DFT results

r2SCAN meta-GGA predicts that Bi2RuO6 (C2/m, No. 12) (remark: has imaginary modes; may be too low, without LO-TO splitting) has a high-frequency edge of the phonon DOS of 821 cm^-1.

r²SCAN+rVV10 predicts that BaSr3S4 (P4/mmm, No. 123) has a high-frequency edge of the phonon DOS of 291 cm^-1, a highest zone-center longitudinal optical phonon frequency of 291 cm^-1, a centroid of the phonon DOS of 153 cm^-1, a Debye temperature ΘD based on the mean phonon frequency ⟨ω⟩ of 293 K, a largest gap in the phonon spectrum of 0 cm^-1 and a zero-point energy of 28.4 meV atom⁻¹.

r²SCAN+rVV10 gives Bi2Te (P-3m1) (remark: may be too low, without LO-TO splitting) a high-frequency edge of the phonon DOS of 137 cm^-1.

r²SCAN+rVV10 gives alpha-Mg3Sb2 a high-frequency edge of the phonon DOS of 305 cm^-1, a highest zone-center longitudinal optical phonon frequency of 269 cm^-1, a centroid of the phonon DOS of 155 cm^-1, a Debye temperature ΘD based on the mean phonon frequency ⟨ω⟩ of 297 K, a largest gap in the phonon spectrum of 0 cm^-1 and a zero-point energy of 28.8 meV atom⁻¹. In experiments on it, the Debye temperature is 241 K (single crystal, calorimetric, T^3 term of low-temperature heat capacity).

r2SCAN meta-GGA predicts that B4C (Cm) has a high-frequency edge of the phonon DOS of 1651 cm^-1, a highest zone-center longitudinal optical phonon frequency of 1650 cm^-1, a centroid of the phonon DOS of 751 cm^-1, a Debye temperature ΘD based on the mean phonon frequency ⟨ω⟩ of 1440 K, a largest gap in the phonon spectrum of 456 cm^-1 and a zero-point energy of 139.6 meV atom⁻¹. Measurements on B4C (R-3m) find a Debye temperature of 1370 K (calorimetric).

r2SCAN meta-GGA gives AcOBr (P4/nmm, No. 129) a high-frequency edge of the phonon DOS of 501 cm^-1, a highest zone-center longitudinal optical phonon frequency of 501 cm^-1, a centroid of the phonon DOS of 185 cm^-1, a Debye temperature ΘD based on the mean phonon frequency ⟨ω⟩ of 356 K, a largest gap in the phonon spectrum of 114 cm^-1 and a zero-point energy of 34.5 meV atom⁻¹.

r²SCAN+rVV10 predicts that CsSCN (Pnma, No. 62) has a high-frequency edge of the phonon DOS of 2112 cm^-1, a highest zone-center longitudinal optical phonon frequency of 2112 cm^-1, a centroid of the phonon DOS of 383 cm^-1, a Debye temperature ΘD based on the mean phonon frequency ⟨ω⟩ of 734 K, a largest gap in the phonon spectrum of 1283 cm^-1 and a zero-point energy of 71.2 meV atom⁻¹. Experimentally, it has a Debye temperature of 132 K (from elastic constants, from room-temperature ultrasonic elastic constants).

r²SCAN+rVV10 gives Na3GeTe3 (P21/c) a high-frequency edge of the phonon DOS of 273 cm^-1, a centroid of the phonon DOS of 113 cm^-1, a Debye temperature ΘD based on the mean phonon frequency ⟨ω⟩ of 217 K, a largest gap in the phonon spectrum of 27 cm^-1, a zero-point energy of 21.0 meV atom⁻¹ and a constant-volume specific heat capacity at 298 K of 0.322 J g⁻¹ K⁻¹.